formula & space group & method & theoretical lowest direct band-gap energy E$_{dir}$ [eV] & experiment \\
\hline
hexagonal cadmium telluride & - & PBE & 0.818 & CdTe (P63mc): band gap 1.47 eV (film, UV-Vis absorption) \\
monoclinic HfO2 & P21/c & HSE06@PBE & 5.972 & smallest direct gap 5.61 eV (monoclinic, powder, 300 K, diffuse reflectance) \\